First-principles data

tetragonal BaO₂ [#139], +1.6% equibiaxial strain in (100) by MACE-MPA-0 (machine-learned potential) → atomic volume 17.7 Å^3/atom [expt.: unstrained BaO2 (I4/mmm): volume 16.33 Å³/atom (diffraction)]
Pb₃Ba₃P₄S₁₆ [#12] by DFT-PBEsol → mean distance d_avg of the 4 nearest atoms from the P site 2.048 angstrom
MgS [P63mc] by DFT-r2SCAN → calculated band gap E_g 4.16 eV
TaWMo2P4 [Pmm2] by DFT-PBE → atomic volume 14.9 Å^3/atom